Computed values

According to HSE06, CaAs2O6 (space group P-31m) has a theoretical smallest direct band-gap energy Eg,dir of 6.01 eV. In the lab, TiNiSn (F-43m) shows a thermal conductivity of 7 W/(m K) (half-Heusler, 298 K, as cast, total). According to r2SCAN+rVV10, half-Heusler titanium nickel tin (temperature: 300, grain: 1) has a lattice thermal conductivity along the most conductive direction at 300 K (BTE, r2SCAN) of 18.59 W m⁻¹ K⁻¹, a Tr(κL)/3 of the isotopically pure material at 300 K (BTE, r2SCAN functional) of 19.69 W m⁻¹ K⁻¹, a proportion of heat-carrying phonon scattering due to four-phonon interactions in an r2SCAN BTE calculation at 300 K of 3.0 %, a mean free path above which phonons carry half of the heat at 300 K (Boltzmann transport, r²SCAN) of 106.3 nm, an aa component of the lattice thermal conductivity tensor at 300 K (BTE with r2SCAN force constants) of 18.59 W m⁻¹ K⁻¹ and a BTE-calculated b-direction phonon thermal conductivity κph at 300 K in r2SCAN of 18.59 W m⁻¹ K⁻¹. According to r2SCAN+rVV10, the (11-22) surface of NaCd2 (space group P6/mmm) has a specific surface energy of 0.56 J/m2. At the r2SCAN+rVV10 level, BaCu2GeS4 (space group P3121) shows a formation energy of -0.98 eV/atom. At the r2SCAN level, Sr3Sc(BO3)3(3-2-12) (space group R-3) shows a specific surface energy of 1.01 J/m2. At the strained cells' stresses (r2SCAN) level, pyrite-type MgSe2 (space group Pa-3) (temperature: 900, bands: hse06, carriers: holes, doping: 19) shows an input longitudinal modulus for the AMSET calculation of 100 GPa. According to HSE06, NaInGeSe4 (space group I-4) has a theoretical band-gap energy of 2.68 eV. Experiment gives Ca3(BO3)2 (R-3c) a density of 3.1 g/cm³ (takedaite, measured specific gravity). According to r2SCAN, takedaite (calcium orthoborate) has a mass density of 3.12 g/cm³, a formation energy ΔEcp relative to the most competing phases of -52 meV per atom and a cohesive energy of the solid of 6.39 eV/atom. According to strained cells' levels (r2SCAN, without spin-orbit coupling), Ba4TiO6 (space group R-3c) has a hole deformation potential Ξh of 1.9 eV. At the r2SCAN+rVV10 level, bismuth tellurobromide (BiTeBr) (space group Pmmn) shows a mean atomic volume of 35.7 Å^3/atom. According to DD-r2SCANH with spin-orbit coupling, Sr5Si2N6 (space group C2/c) has a lowest direct band-to-band transition energy minus band gap in DD-r2SCANH of 0.17 eV. Experimentally, Cu2SiTe3 (cubic) has a density of 5.47 g/cm³ (possibly tetragonal). At the HSE06 level, Cu2SiTe3 (space group Cc) shows a theoretical smallest direct band-gap energy Eg,dir of 1.06 eV, a theoretical energy gap including spin-orbit interaction of 0.82 eV, a mass density of 5.66 g/cm³ and a formation energy ΔEcp relative to the most competing phases of -5 meV per atom. According to r2SCAN, Sr2FeTaO6(010) (space group P21/c) has a specific surface energy of 1.31 J/m2. According to r2SCAN, Sc4Te3 (space group I-43d) has a magnetic moment per atom of 0.00 μB per atom. At the r2SCAN level, PdAu2 (space group C2/m) shows a formation energy of -0.10 eV/atom. At the a calculation of effective masses (r2SCAN on HSE06's structure, without spin-orbit coupling) level, K2PdC2 (space group P-3m1) shows an electron density-of-states effective mass of 1.04 m₀, a hole DOS mass of 9.90 m₀, a ⟨mh*⟩ of 0.83 m₀, a minimum energy separation to the next conduction band for states near the CBM of 1.21 eV, an electron effective mass in the lightest direction of 0.23 m₀ and a largest principal value of the conduction-band effective mass tensor of 0.75 m₀. In the lab, Tb2Sn2O7 (Fd-3m) shows a net moment of 0.4 μB/atom (the net moment of a non-collinear order, at 0.1 K, by neutron diffraction, on a powder). At the r2SCAN level, Tb2Sn2O7 (space group Fd-3m) (remark: 4f moments left out) shows a magnetic moment per atom of 0.00 μB per atom. At the r2SCAN level, Hf2ZrC3 (space group P-3m1) shows an absolute ratio of negative- to positive-Grüneisen mode contributions to thermal expansion at 300 K, calculated with r²SCAN of 0.00 %, a mean linear thermal expansion coefficient at 300 K within the full quasi-harmonic approximation (r2SCAN) of 5.9 10⁻⁶/K and an isochoric thermal pressure coefficient γV over the range 300 to 1000 K from r²SCAN of 4.78 MPa/K. According to r2SCAN+U, AgCrO4 (space group P-1) (remark: without scattering by spins) has a r2SCAN+U phonon thermal conductivity in the a direction at 300 K from Boltzmann transport theory of 2.09 W m⁻¹ K⁻¹, a lattice thermal conductivity along the b axis at 300 K (BTE, r2SCAN+U) of 2.08 W m⁻¹ K⁻¹, a lattice thermal conductivity along the c axis at 300 K (BTE, r2SCAN+U) of 1.72 W m⁻¹ K⁻¹, a lattice thermal conductivity along the most conductive direction at 300 K (BTE, r2SCAN+U) of 3.62 W m⁻¹ K⁻¹ and an orientation-averaged κph at 300 K with all elements monoisotopic (Boltzmann transport, r2SCAN with a Hubbard U correction) of 2.37 W m⁻¹ K⁻¹. At the r2SCAN level, YAl2 (space group Fd-3m) shows a mean atomic volume of 20.2 Å^3/atom. Experimentally, SiO2 (α-quartz, P3121) has an electronic permittivity of 2.4. At the r2SCAN level, silica (SiO2) (space group I-42d) shows an optical dielectric constant calculated with r2SCAN of 2.15. At the G0W0@r2SCAN level, barium tritelluride (BaTe3) (space group P-421m) (start: r²SCAN) shows a smallest direct energy gap from single-shot GW with r²SCAN orbitals and eigenvalues of 1.80 eV and a smallest vertical gap minus band gap by single-shot GW on r2SCAN orbitals of 0.05 eV. At the r2SCAN level, ZnSnNb2O8 (space group C2/c) shows a bulk modulus of 183 GPa. According to r2SCAN+rVV10, Ir2SnSb (space group Pmc21) has a mean atomic volume of 18.8 Å^3/atom. According to r2SCAN, CaCrO4 (space group I41/amd) has a theoretical band-gap energy of 2.60 eV. According to r2SCAN, thortveitite-type calcium pyroarsenate (space group C2/m) has a bulk modulus of 88 GPa. At the r2SCAN+rVV10 level, La3Au3Bi4 (space group I-43d) shows a magnetic moment per atom of 0.00 μB per atom. According to r2SCAN, Sc4SiTe3 (space group P2/c) has a formation energy of -1.24 eV/atom. At the r2SCAN+rVV10 level, the (013) surface of Mn3Fe (space group Pmmm) shows a specific surface energy of 2.23 J/m2. According to r2SCAN, BTGS (Ba3Ga3TaSi2O14) (space group P321) has a lattice thermal conductivity along the most conductive direction at 300 K (BTE, r2SCAN) of 3.72 W m⁻¹ K⁻¹. According to r2SCAN, BaBi2Nb2O9 (space group I4/mmm) has an optical dielectric constant calculated with r2SCAN of 5.94. At the r2SCAN+rVV10 level, SrBi2O6 (space group P-31m) shows a mass density of 7.03 g/cm³, a formation energy ΔEcp relative to the most competing phases of 34 meV per atom and a cohesive energy of the solid of 4.23 eV/atom.